Computed values

Q: What does r²SCAN+D3(BJ)-ATM give for Ga2AlAsSe3 [Cm]?
A: The volume is 24.2 A^3/atom.

Task: estimate the HSE06 result for a neutral lanthanum-site vacancy (V_La) in Ni2LaMgSi2 [P-3m1] (24-atom simulation cell).
Answer: average DOS within approximately ±0.4 eV of the Fermi level 0.427 states/eV per atom

Q: What does LDA (VWN) give for hafnium on the zirconium site (Hf_Zr) in InNiRuZr [F-43m] (on 1 of 8 sublattice sites)?
A: The average DOS within approximately ±0.4 eV of the Fermi level is 0.669 states/eV per atom.

Q: What does r²SCAN give for InSnBr3 [R-3]?
A: The calculated lowest direct bandgap is 2.270 eV.

Task: estimate the HSE06 result for the (100) surface of GaTi3 [Pmmn] (9.2 Å slab) (remark: doubtful: it includes the strain energy of another functional's geometry).
Answer: surface energy per unit area 2.12 J/m²

Task: estimate the SCAN0 result for AlAgO2 [P63/mmc].
Answer: calculated largest E_g near the Fermi energy 3.855 eV and calculated HOMO-LUMO gap 3.855 eV
Experiment gives AlAgO2 (Pna21) an optical gap of 2.8 eV (give or take 0.1, at an unstated temperature, by diffuse reflectance, on a powder).

Task: estimate the r²SCAN result for Al6Zn6YGd2 [Fmmm].
Answer: enthalpy of formation -0.46 eV atom⁻¹

Q: What does TASK give for VCu3STe3 [R3m] (remark: doubtful)?
A: The CBM effective mass is 2.91 m_0.